Task: estimate the DFT (PBEsol) result for a one-atom-thick Rh film lattice-matched to Ir(111) (remark: the added element's arrangement is assumed).
Answer: work function 5.3 eV

Task: estimate the RPBE//rev-vdW-DF2 result for a (100) slab of CoSi2 [Fm-3m] (outer planes as cut: Co/Si2/Co/Si2 at depths of 0.0/1.3/2.7/4.0 Å) (remark: not checked against measurements).
Answer: work function 3.8 eV
Measurements on CoSi2 (Fm-3m) find a work function of 4.62 eV (polycrystal).

Q: What does DFT (PBEsol) give for Cu(111) with 25% of its top-layer atoms replaced by Pb (remark: the added element's arrangement is assumed)?
A: The work function is 4.1 eV.

Task: estimate the RPBE//rev-vdW-DF2 result for a (110) slab of HfSi [Pnma] (outer planes as cut: Si/Si/Hf/Hf at depths of 0.0/0.3/0.7/1.2 Å, axes: 6.9 × 3.8 × 5.2 Å) (remark: not checked against measurements).
Answer: work function 4.7 eV

Q: What does RPBE//rev-vdW-DF2 give for the (102) surface of IrSi [Pnma] (outer planes as cut: Ir/Si/Si/Ir at depths of 0.0/0.1/0.4/0.5 Å, axes: 5.6 × 3.3 × 6.3 Å) (remark: not checked against measurements)?
A: The work function is 4.8 eV.
Measurements on IrSi (Pnma) find a work function of 5.08 eV (photoemission in UHV).

Task: estimate the RPBE result for Mo(110) with Ta in a quarter of its top layer (remark: the added element's arrangement is assumed).
Answer: work function 4.5 eV

Task: estimate the r2SCAN+rVV10 result for Co(0001) with Ta in a quarter of its top layer (remark: the added element's arrangement is assumed).
Answer: work function 4.9 eV

Q: What does RPBE on rescaled PBEsol geometries give for the (3 -1 1)-oriented surface of Al [Fm-3m] (unreconstructed, vicinal to (100)) (remark: not checked against measurements)?
A: The work function is 4.1 eV.